Ga2 Ti1 Zn1 in P4/mmm, no. 123 / SevenNet-l3i5 (machine-learned potential) / volume: 15.4 Å³/atom
Ta2Ru5Co in P4/mmm, +3% biaxial strain in the (100) plane / PET-OMat-S (machine-learned potential) / volume: 14.7 Å³/atom
Al1 As1 In2 N2 in P3m1, no. 156, (0001)-plane biaxial strain: +1% / GGA-PBEsol / volume: 17.6 Å³/atom
CuAl2-type AgIn2 / r²SCAN / volume: 22.4 Å³/atom; vs measured: volume 22.17 Å³/atom (diffraction)
Hg1 Mg5 Se4 Te2 in P3m1, no. 156 / GGA-PBEsol / volume: 28.8 Å³/atom
HfPd2NiGe2 in P-4m2 / GGA-PBEsol / volume: 15.9 Å³/atom
Mo1 Nb2 O8 in Cmm2, no. 35, -2.4% uniaxial deformation along [010] / PET-MAD-S 1.6 (machine-learned potential) / volume: 13.9 Å³/atom
magnesium thioaluminate (MgAl2S4) in R-3m, no. 166 / r2SCAN+rVV10 / volume: 20.4 Å³/atom; vs measured: MgAl2S4 (Pnma): volume 19.10 Å³/atom (diffraction)
C4 Si2 Ta1 W1 in P3m1, no. 156 / r2SCAN-L / volume: 11.9 Å³/atom
Hg5 S4 Se1 Te1 Zn1 in Pm, no. 6 / Stillinger-Weber (force field) / volume: 26.0 Å³/atom
Ag7 In1 in Fmmm, no. 69 / OFR2 / volume: 17.3 Å³/atom
La1 Ni1 Si1 in I4_1md, no. 109 / HSE / volume: 20.3 Å³/atom
beta-TaNO in P21/c, at 10 GPa / HSE / volume: 10.3 Å³/atom; vs measured: TaNO (P21/c) at ambient pressure: volume 10.76 Å³/atom (diffraction)
As1 Ga2 In3 P4 in I-4m2, no. 119, at 1.5 GPa / PET-OMAD-S+D3(BJ) (machine-learned potential) / volume: 22.6 Å³/atom
Al2 Au1 Co2 Ir1 Mn2 in Imma, no. 74 / GGA-PBEsol / volume: 13.0 Å³/atom
La5 Se4 Tl1 in I4/m, no. 87 / GGA-PBEsol / volume: 28.6 Å³/atom
Ag3 C6 K2 Rb1 in C2/m, no. 12 / GGA-PBEsol / volume: 24.4 Å³/atom
Al1 O3 Ru1 in R-3, no. 148 / GGA-PBEsol / volume: 9.6 Å³/atom
Cd1 Hg1 S4 Zn2 in Ama2, no. 40 / HSE / volume: 22.7 Å³/atom
B4NPSb2 in R3m / PET-MAD-S 1.6 (machine-learned potential) / volume: 13.7 Å³/atom
Mg3 O12 Si2 Ti2 Zn1 in P1, no. 1 / r²SCAN / volume: 10.9 Å³/atom
N4 Nb1 Ti1 V2 in P4/mmm, no. 123, (110)-plane biaxial strain: +2% / GFN1-xTB (tight binding) / volume: 8.2 Å³/atom
WMo3S2Se6 in P-6m2 / rev-vdW-DF2 / volume: 19.8 Å³/atom
pyrochlore Lu2V2O7 in Fd-3m / GGA-PBEsol / volume: 10.9 Å³/atom
Al5 As5 B2 P2 in R3m, no. 160, (0001)-plane biaxial strain: +3% / MACE-MPA-0 (machine-learned potential) / volume: 20.8 Å³/atom
strontium hexafluorozirconate (SrZrF6) in R-3, no. 148 / GAM / volume: 22.2 Å³/atom
low cristobalite (silicon dioxide) / GGA-PBEsol / volume: 15.0 Å³/atom; vs measured: volume 14.27 Å³/atom (296 K, diffraction)
PdNiGe2 in P21/m, -1.2% uniaxial strain along [001] / rev-vdW-DF2 / volume: 15.3 Å³/atom
C2Cl4N3P in Cmcm, at 4 GPa / r2SCAN+D3(BJ)-ATM / volume: 16.3 Å³/atom
Cr10 Mn1 W1 in P-1, no. 2 / HISS / volume: 11.4 Å³/atom
SrEuAg4Sn4 in P4mm / SevenNet-l3i5 (machine-learned potential) / volume: 25.8 Å³/atom
Pd2 Se3 in R-3, no. 148 / PET-OMAD-S (machine-learned potential) / volume: 19.8 Å³/atom